{"formula": "Ag2NiSn", "sg": "No. 129", "case": "(100) slab, 6.3 Å film", "xc": "WC", "workfunction [eV]": 4.55}
{"formula": "TaWMoP3", "sg": "Amm2", "case": "(010) surface, 6.5 Å film", "xc": "r²SCAN", "workfunction [eV]": 4.48}
{"formula": "B2 YRh", "case": "(110) slab, 9.6 Å film", "xc": "PBE", "workfunction [eV]": 3.56}
{"formula": "titanium monosulfide", "case": "thin film exposing the (10-10) face, about 8 Å thick, with Te for the outermost S", "xc": "revPBE", "workfunction [eV]": 3.89}
{"formula": "tellurium", "sg": "No. 221", "case": "(111) slab, 14.5 Å film", "xc": "r²SCAN", "workfunction [eV]": 4.80, "expt.": "Te (hexagonal, P3121): work function 4.95 eV"}
{"formula": "TiMoSi2", "sg": "No. 31", "case": "(100) slab, 5.9 Å film", "xc": "PBE", "workfunction [eV]": 4.41}
{"formula": "C49 titanium disilicide", "case": "(001) slab, 8.8 Å film", "xc": "PW91", "workfunction [eV]": 4.55, "expt.": "TiSi2 (Fddd): work function 3.95 eV"}
{"formula": "MoGeSi", "sg": "I4mm", "case": "(110) surface, 9.2 Å film", "xc": "PBEsol", "workfunction [eV]": 4.32}
{"formula": "L21 TiRu2Al", "case": "(110) slab, 12.8 Å film", "xc": "PBEsol", "workfunction [eV]": 4.71}
{"formula": "NbPS", "sg": "No. 71", "case": "(001) slab, 6.0 Å film", "xc": "r²SCAN", "workfunction [eV]": 5.17}
{"formula": "indium", "sg": "No. 194", "case": "(0001) slab, 19.0 Å film", "xc": "PBEsol+SOC", "workfunction [eV]": 3.93, "expt.": "In (tetragonal, In type, I4/mmm): work function 4.08 eV"}
{"formula": "Fe3Ni2", "sg": "No. 71", "case": "(001) slab, 13.3 Å film", "xc": "PBE", "workfunction [eV]": 4.41}
{"formula": "PbSrNb2O6", "sg": "No. 121", "case": "(100) slab, 8.6 Å film", "xc": "PBE", "workfunction [eV]": 3.20}
{"formula": "AgCu2Sn", "sg": "P21/m", "case": "(010) surface, 6.5 Å film", "xc": "r²SCAN", "workfunction [eV]": 4.59}
{"formula": "L12 Pd3Sn", "case": "(111) slab, 9.3 Å film", "xc": "HSE06", "workfunction [eV]": 4.81}
{"formula": "bcc vanadium", "case": "(110) slab, 8.4 Å film", "xc": "PBE", "workfunction [eV]": 4.81, "expt.": "V (Im-3m): work function 4.12 eV (thermionic)"}
{"formula": "MoCrAl", "sg": "No. 107", "case": "(110) slab, 10.8 Å film", "xc": "PBEsol", "remark": "doubtful", "workfunction [eV]": 4.90}
{"formula": "PdSe2", "sg": "Pa-3", "case": "(001) surface, 6.3 Å film", "xc": "PBE", "workfunction [eV]": 5.11, "expt.": "PdSe2 (puckered pentagonal layered, Pbca): work function 4.88 eV (film, 20 layers, Kelvin probe force microscopy)"}
{"formula": "Ti2CN", "sg": "No. 123", "case": "(110) slab, 10.6 Å film", "xc": "PBEsol", "workfunction [eV]": 3.50}
{"formula": "CaGa2", "case": "thin film exposing the (10-10) face, about 8 Å thick, with Sn for the outermost Ga", "xc": "r²SCAN", "workfunction [eV]": 4.68}
{"formula": "IrPt4", "sg": "No. 87", "case": "(001) slab, 7.9 Å film", "xc": "LDA", "workfunction [eV]": 5.92}
{"formula": "beta-molybdenum disilicide", "sg": "No. 180", "case": "(0001) slab, 11.0 Å film", "xc": "PW91", "workfunction [eV]": 4.21, "expt.": "MoSi2 (I4/mmm): work function 4.73 eV"}
{"formula": "Ge3C", "sg": "No. 156", "case": "(11-20) slab, 3.6 Å film", "xc": "r²SCAN", "workfunction [eV]": 4.47}
{"formula": "InGaNSb", "sg": "No. 160", "case": "(11-20) slab, 5.8 Å film", "xc": "PBEsol", "remark": "doubtful", "workfunction [eV]": 4.67}
{"formula": "MoReS4", "sg": "No. 8", "case": "2D form, 3 layers", "xc": "PBE+D3(BJ)", "workfunction [eV]": 4.41}
{"formula": "lautite (CuAsS)", "sg": "No. 62", "case": "(001) slab, 8.1 Å film", "xc": "PBEsol", "workfunction [eV]": 4.91}
{"formula": "Mn2ZnAl", "sg": "No. 123", "case": "(110) slab, 7.7 Å film", "xc": "PBEsol", "workfunction [eV]": 4.45}
{"formula": "TiTaCN", "sg": "No. 160", "case": "(11-20) slab, 7.7 Å film", "xc": "PBEsol", "workfunction [eV]": 3.68}
{"formula": "CoNiGeSi", "sg": "Pmc21", "case": "(010) surface, 5.8 Å film", "xc": "PBEsol", "workfunction [eV]": 4.42}
{"formula": "TaAsP", "sg": "No. 12", "case": "(110) slab, 12.3 Å film", "xc": "r2SCAN+rVV10", "workfunction [eV]": 5.22}
{"formula": "HfTiN2", "sg": "No. 123", "case": "(110) slab, 6.6 Å film", "xc": "PBE", "workfunction [eV]": 2.47}
{"formula": "B2 RuAl", "sg": "Pm-3m", "case": "(110) surface, 6.3 Å film", "xc": "PBE", "workfunction [eV]": 4.69}